Crystal & Symmetry & Case & Functional & Remark & Result & expt. \\
\hline
GaTe & R3m & - & HSE06@PBE & - & computed bandgap 0.49 eV & GaTe (monoclinic layered, C2/m): band gap = 1.66 eV (photoluminescence) \\
TaNbCN & P4/mmm & -1.2% biaxial strain in the (100) plane & LAK & - & computed bandgap 0.00 eV & - \\
calcite CaCO$_{3}$ & R$\bar{3}$c & +0.75% shear strain between [1-100] and [0001] & WC & doubtful & directionally averaged hole effective mass (harmonic mean) 2.381 m_e & - \\
SnGeSiS$_{6}$ & Cc & at 2 GPa & DFT (PBE) & - & lattice parameter along the a axis 12.72 Å; b 12.64 Å; lattice constant c 5.843 Å; density ρ 3.226 g cm⁻³; average nearest-neighbor distance 2.204 Å; shortest Si–neighbor distance in the first coordination shell 2.127 Å & - \\